DFT results

* La2CoNiO6 (R-3), Sn substituting for Ni, 1 in 4: PBEsol (remark: doubtful: the moment doesn't fit the electron count, so bands are partly filled on this k-mesh) near-Fermi-level density of states (DOS, window half-width ≈ 0.4 eV) 0.477 states/eV per atom, DOS spin polarization near E$_F$ -45.20 %, net spin magnetic moment per cell 7.109 Bohr magnetons, largest on-site spin moment 1.151 Bohr magnetons
* rhombohedral Hf$_6$InN (R$\bar{3}$, No. 148), (11$\bar{2}$0) slab, 4.2-Å-thick slab: PET-OMat-S (machine-learned potential) surface formation energy 1.7 J/m^2
* alpha-Ta$_2$C, lanthanum-for-tantalum substitution (La$_{Ta}$), site fraction 1/18: r2SCAN cell length a 3.147 Å, c-axis length 4.973 Å, average distance from the dopant site to its 3 nearest neighbors 2.462 Å, change in average atomic volume 3.003 %
* monoclinic CuI$_2$O$_6$ (P2$_1$, No. 4): HISS (remark: doubtful) calculated maximum gap around the Fermi energy 4.512 eV
* CsCaN3O6 (R3), Rb substituting for Cs, 1 in 4: HSE06 cell length a 7.896 Å, c-axis length 9.654 Å, average distance from the dopant site to its 24 nearest neighbors 3.605 Å, change in average atomic volume -1.131 %
* monoclinic ordered Sc$_2$Al$_{0.5}$In$_{0.5}$Se (P2/m, No. 10): OFR2 calculated bandgap 0.0 eV
* Cs2PdS2 (Cmc21): PET-OMAD-S (machine-learned potential) formation energy from the elements -0.9 eV per atom
* orthorhombic BiSbTe$_3$ (Pmn2$_1$, No. 31), tin-for-bismuth substitution (Sn$_{Bi}$) (6-fold site), site fraction 1/8: rVV10 calculated maximum gap around the Fermi energy 0.294 eV, calculated energy separation between the highest filled and lowest empty states 0.000 eV
* monoclinic Ni$_3$Si$_4$ (C2/m, No. 12): AM05 near-Fermi-level density of states (DOS, window half-width ≈ 0.2 eV) 0.333 states/eV per atom
* YHfNi2Al4 (Amm2), (010) surface, 6.1 Å film: AM05 (remark: doubtful: it includes the strain energy of another functional's geometry) surface formation energy 2.1 J/m^2
* Y$_2$Pd$_2$In, thin (100)-oriented layer, approximately 8 Å thick: HSE06 near-Fermi-level density of states (DOS, window half-width ≈ 0.2 eV) 0.500 states/eV per atom
* Ta4FeP (P4/mcc), W substituting for Ta, 1 in 16: r²SCAN+SOC near-Fermi-level density of states (DOS, window half-width ≈ 0.4 eV) 0.705 states/eV per atom
* HfTiPtS6 (P3m1), neutral Hf-on-Pt antisite, 36-atom cell, from the pure elements: SevenNet-0+D3(BJ) (machine-learned potential) (remark: doubtful) E$_{form}$ -2.9 eV
* tetragonal Y$_3$ScIn$_4$ (P4/mmm, No. 123), (110) slab, 12.9-Å-thick slab: rMS-RPBEl vacuum work function 3.5 eV
* triclinic Zr$_4$Os (P$\bar{1}$, No. 2): r2SCAN near-Fermi-level density of states (DOS, window half-width ≈ 0.4 eV) 1.013 states/eV per atom, Hill shear modulus 52.89 GPa, E$_{Hill}$ 137.5 GPa, polycrystalline Poisson's ratio ν (Hill average) 0.300, longitudinal wave speed c$_L$ in a polycrystal 4.574 km s⁻¹, S-wave velocity of the polycrystalline material 2.444 km s⁻¹
* cubic Ca$_3$Ir$_4$Ge$_4$ (I$\bar{4}$3m, No. 217), neutral interstitial boron (B$_{i}$), relative to the pure elements, supercell of 33 atoms: r²SCAN+SOC (remark: doubtful: it includes the strain energy of another functional's geometry) E$_{form}$ 0.8 eV
* MgBiO3 (R-3), neutral Li interstitial, 70-atom cell: r2SCAN maximum host-atom displacement 0.520 Å
* tetragonal Be$_{12}$W (I4/mmm, No. 139): rVV10 near-Fermi-level density of states (DOS, window half-width ≈ 0.4 eV) 0.149 states/eV per atom
* triclinic SrI$_4$ (P$\bar{1}$, No. 2), neutral iodine vacancy (V$_{I}$) (next to 2 I and 1 Sr), periodic cell with 30 atoms: optB88-vdW (remark: doubtful: the moment doesn't fit the electron count, so bands are partly filled on this k-mesh) net spin magnetic moment per cell 0.765 Bohr magnetons, largest on-site spin moment 0.197 Bohr magnetons
* tetragonal Fr$_4$OCl$_2$ (I4/mmm, No. 139), (100) slab, 14.5-Å-thick slab: HISS ionization potential 3.1 eV
* Sr2MnSi2O7 (P-421m), neutral Si-on-Mn antisite, 48-atom cell: HSE12s (remark: doubtful: the moment doesn't fit the electron count, so bands are partly filled on this k-mesh) calculated maximum gap around the Fermi energy 3.462 eV, calculated energy separation between the highest filled and lowest empty states 0.000 eV, net spin magnetic moment per cell 14.75 Bohr magnetons, largest on-site spin moment 4.346 Bohr magnetons
* monoclinic Sc$_2$Cr$_2$CSi$_2$ (C2/m, No. 12): r2SCAN θ$_D$^el 610.2 K
* tetragonal HfMoGa$_6$ (P4/mmm, No. 123), neutral molybdenum vacancy (V$_{Mo}$), periodic cell with 32 atoms: r²SCAN+SOC (remark: doubtful: the average over energy may be far from the value at the Fermi level itself, and can even change the other way) near-Fermi-level density of states (DOS, window half-width ≈ 0.4 eV) 0.270 states/eV per atom
* zircon LuVO$_4$, silver-for-lutetium substitution (Ag$_{Lu}$), site fraction 1/6: DD-r²SCANH calculated maximum gap around the Fermi energy 2.432 eV, calculated energy separation between the highest filled and lowest empty states 0.000 eV, net spin magnetic moment per cell 2 Bohr magnetons, largest on-site spin moment 0.683 Bohr magnetons; vs experimental value: undoped LuVO4 (I41/amd): band gap = 3.79 eV (normal-incidence reflectance maximum)